DFT results

Calculations on Ti4Pt3NiSi8 (space group No. 6) with GGA-PBE yield a lattice parameter a of 5.796 angstrom, a lattice parameter b of 3.626 angstrom and a cell length c of 11.72 angstrom. Calculations on SnSb2Te4 (space group No. 166) with rev-vdW-DF2 yield a lattice parameter a of 4.368 angstrom and a cell length c of 41.43 angstrom. Experimentally, it has a = 4.298, c = 41.43 Å (powder, synchrotron X-ray diffraction). Calculations on the Ga_Si defect in ZnSiO3 (space group No. 155) (1 in every 8 substituted) with GGA-PBEsol yield a lattice parameter a of 4.933 angstrom, a cell length c of 12.88 angstrom, a doped-site bond distance d_avg, averaged over the 6 nearest neighbours of 1.990 angstrom and a per-atom volume change ΔV/V0 of 1.502 %. Calculations on TiPtSi (space group No. 216) with GGA-PBE yield a lattice parameter a of 5.902 angstrom, a ρ_calc of 8.758 g/cm^3, an average nearest-neighbor distance ⟨dNN⟩ of 2.556 angstrom and a shortest interatomic distance of 2.556 angstrom. Calculations on Pb substituting for Si in SrSi2 (space group P4132) (1 in 16) with r2SCAN meta-GGA yield a lattice parameter a of 6.623 angstrom, a doped-site bond distance d_avg, averaged over the 3 nearest neighbours of 2.698 angstrom and a per-atom volume change ΔV/V0 of 3.673 %. Calculations on GaAl7As4Sb4 (space group No. 8) with r2SCAN meta-GGA yield a lattice parameter a of 27.47 angstrom, a lattice parameter b of 4.196 angstrom, a cell length c of 7.258 angstrom and a β (conventional cell) of 95.02 degrees. Calculations on the Cl_Se defect in In2Fe2CSe (space group No. 99) (1 in every 4 substituted) with GGA-PBEsol yield a lattice parameter a of 3.571 angstrom, a cell length c of 8.124 angstrom, a doped-site bond distance d_avg, averaged over the 4 nearest neighbours of 2.226 angstrom and a per-atom volume change ΔV/V0 of -0.254 %. Calculations on GaInO3 (space group R-3) with GGA-PBEsol yield a lattice parameter a of 5.236 angstrom, a cell length c of 14.11 angstrom, a ρ_calc of 6.917 g/cm^3, an average nearest-neighbor distance ⟨dNN⟩ of 1.987 angstrom and an In–neighbour distance averaged over the 6 closest atoms of 2.192 angstrom.